DFT results

When MgBe<sub>15</sub>Ge<sub>16</sub>P<sub>32</sub> (space group P-4) is calculated with HSE06, the calculated bandgap energy is 1.64 eV.
When CdC<sub>4</sub>HO<sub>4</sub>N<sub>3</sub>·2H<sub>2</sub>O (space group P2<sub>1</sub>/c) is calculated with HSE06, the calculated bandgap energy is 5.40 eV.
We ran HSE06 on Rb<sub>2</sub>LiTbCl<sub>6</sub> (space group Fm-3m) (remark: 4f levels left out) and found that its calculated bandgap energy is 6.39 eV.
When Lu<sub>8</sub>Y<sub>7</sub>FeO<sub>16</sub>(O<sub>2</sub>)<sub>8</sub> (space group Cm) is calculated with HSE06, the calculated bandgap energy is 3.77 eV.
When Cd<sub>3</sub>Nb(H<sub>2</sub>PO<sub>3</sub>)<sub>8</sub>·4H<sub>2</sub>O (space group P1) is calculated with HSE06, the calculated bandgap energy is 2.25 eV.
When Mg2P2Se6 (space group R-3) is calculated with evGW0, the calculated bandgap energy is 3.78 eV.
When Ag<sub>24</sub>P<sub>36</sub>H (space group C2/m) is calculated with r2SCAN, the calculated bandgap energy is 0.26 eV.
Experimentally, NaInS2 (R-3m) has a band gap of 2.3 eV. When NaInS<sub>2</sub> (space group I-42d) is calculated with r2SCAN, the calculated bandgap energy is 2.52 eV.
In the lab, InP (F-43m) shows a band gap of 1.34 eV (zinc blende, 300 K). When zincblende InP is calculated with DD-r²SCANH with spin-orbit coupling, the calculated bandgap energy is 1.53 eV.
When Hf<sub>24</sub>GeSi<sub>7</sub>O<sub>64</sub> (space group P-42m) is calculated with HSE06, the calculated bandgap energy is 6.31 eV.
We ran HSE06 on Ca<sub>3</sub>InP<sub>3</sub> (space group Pnma) and found that its calculated bandgap energy is 1.67 eV.
When Cu<sub>2</sub>ZnGeTe<sub>2</sub>S<sub>2</sub> (space group C2) is calculated with HSE06, the calculated bandgap energy is 0.81 eV.
When Ca23MgHf4O32 (space group Cmmm) is calculated with r²SCAN0, the calculated bandgap energy is 6.99 eV.
When ilmenite-type ZnGeO3 (space group R-3) is calculated with HSE06, the calculated bandgap energy is 4.45 eV.
Measurements on KBiS2 (R-3m) find a band gap of 1.55 eV (powder, diffuse reflectance). We ran HSE06 with spin-orbit coupling on β-KBiS<sub>2</sub> and found that its calculated bandgap energy is 1.53 eV.
When BaNd<sub>2</sub>S<sub>4</sub> (space group Pnma) is calculated with HSE06 (remark: 4f levels left out), the calculated bandgap energy is 2.58 eV.
Measurements on Mo2GaC (P63/mmc) find a band gap of 0 eV (MAX phase, a metal, no gap). We ran HSE06 on Mo<sub>2</sub>GaC MAX phase (space group P6<sub>3</sub>/mmc) and found that its calculated bandgap energy is 0.00 eV.
We ran r2SCAN on BaLaAlO4 (space group P212121) and found that its calculated bandgap energy is 5.03 eV.
When KGe<sub>3</sub>As<sub>3</sub> (space group Pnma) is calculated with DD-r²SCANH with spin-orbit coupling, the calculated bandgap energy is 1.71 eV.
We ran PBEsol on Li3As (space group P63/mmc) and found that its calculated bandgap energy is 0.55 eV.
We ran HSE06 on ScAlCO (space group R-3m) and found that its calculated bandgap energy is 1.18 eV.
We ran HSE06 on AgIn4GaSe8 (space group P-42m) and found that its calculated bandgap energy is 1.29 eV.
When SrZn<sub>2</sub>As<sub>2</sub> (space group P-3m1) is calculated with G0W0 with spin-orbit coupling, the calculated bandgap energy is 1.20 eV.
When Sc8TcSi7O28 (space group Cm) is calculated with r²SCAN0, the calculated bandgap energy is 3.49 eV.
When CuIn<sub>3</sub>Al<sub>8</sub>Sb<sub>12</sub> (space group P1) is calculated with r²SCAN+rVV10, the calculated bandgap energy is 0.00 eV.
When HgZn<sub>15</sub>O<sub>16</sub> (space group Cm) is calculated with r²SCANh, the calculated bandgap energy is 1.74 eV.
In the lab, Ta2NiS5 (Cmcm) shows an optical gap of 0.27 eV (for direct transitions, at an unstated temperature, by infrared spectroscopy, on a single crystal). When Ta<sub>2</sub>NiS<sub>5</sub> (space group Cmcm) is calculated with r²SCAN+rVV10, the calculated bandgap energy is 0.00 eV.
When YZr5N4 (space group C2/m) is calculated with r²SCANh, the calculated bandgap energy is 0.00 eV.
When MgZn<sub>4</sub>Se<sub>5</sub> (space group P3m1) is calculated with HSE06, the calculated bandgap energy is 2.52 eV.
We ran r2SCAN on TbNiGe2 (space group Cmcm) (remark: 4f levels left out) and found that its calculated bandgap energy is 0.00 eV.
In experiments on Sr2TiO4 (I4/mmm), the band gap is 3.25 eV (powder, photoelectrochemical photocurrent spectrum). When Ruddlesden-Popper Sr<sub>2</sub>TiO<sub>4</sub> is calculated with HSE06, the calculated bandgap energy is 3.57 eV.
When LaMnGe<sub>2</sub> (space group P2<sub>1</sub>/m) is calculated with r2SCAN, the calculated bandgap energy is 0.00 eV.